DFT results

| formula | space group | case | functional | remark | result | experimental value |
|---|---|---|---|---|---|---|
| NaS | Cmce | - | PET-OMAD-S (machine-learned potential) | doubtful: it relaxed to a cell whose proportions differ from the given one's by over 8% | cell volume per atom 22.1 A^3/atom | NaS (R-3m): volume 26.23 Å³/atom (diffraction) |
| Ti₂TaMoRh₂ | P4mm | cell parameters taken from Ti₂TaMoCu₂ | DFT-PBEsol | - | mean distance to the closest neighbouring atom 2.572 Å; d_avg (Rh site to first-shell neighbours) 2.778 Å | - |
| FrK₂NbO₄ | I4̄2m | - | rVV10 | doubtful: it includes the strain energy of another functional's geometry | formation enthalpy -2.29 eV per atom | - |
| Mn₄FeCo₃ | Pmmm | - | DFT-PBEsol | - | electronic density of states near the Fermi level (within about 0.2 eV) 0.941 states/eV per atom; spin polarisation in the vicinity of the Fermi level 79.19 %; highest spin magnetic moment among all atomic sites 2.665 μ_B | - |